DFT results

Compound; Space group; System; Theory; Remark; Result; lab value
Li1 Na1 Nb2 O6; R3, no. 146; -; rev-vdW-DF2; doubtful: the k-points may have missed a band edge, or a crossing of bands; mean electron effective mass 1.30 electron masses; -
C1 Hf2 N2 Zr1; Pm, no. 6; -; GGA-PBE; -; density of states within about 0.4 eV of the Fermi level 0.268 states/eV per atom; -
rhombohedral barium titanate; R3m, no. 160; ε_[0001] = +1%, uniaxial; GGA-PBE; -; volume 13.7 Å³ per atom; unstrained BaTiO3 (R3m): volume 12.83 Å³/atom (diffraction)
hexagonal LaCl3; P63/m; -2.4% biaxial strain in the (0001) plane; GGA-PBEsol; -; "lowest optical phonon at the zone centre (negative if imaginary) 83.23 cm⁻¹; mean electronic relative permittivity 4.019; long-wavelength refractive index (mean over directions) 2.005; birefringence (extraordinary less ordinary index) 0.082"; "unstrained LaCl3 (P63/m): refractive index 1.9 (at 335 nm, at emission peak wavelength); unstrained LaCl3 (hexagonal, P63/m): electronic permittivity 3.71 (single crystal, along c, IR reststrahlen reflection fit)"
B1 Ga1 P2; P3m1, no. 156; -; HSE; -; calculated smallest direct gap 1.840 eV; -
Hg1 Se1 Sn1 Te1; -; 2D form; r²SCAN; doubtful; electron affinity 3.72 eV; -
Bi1 Ge2 Sb1 Te5; R3m, no. 160; -1.5% biaxial strain parallel to (0001); rev-vdW-DF2; -; strain normal to the (0001) plane 1.254 %; -
CuInSe2; P3m1; -; B3LYP; doubtful: the k-mesh, or the interpolation on it, may be too coarse; calculated smallest direct gap 0.443 eV; CuInSe2 (chalcopyrite, I-42d): band gap 1.04 eV (single crystal, 300 K, spectroscopic ellipsometry)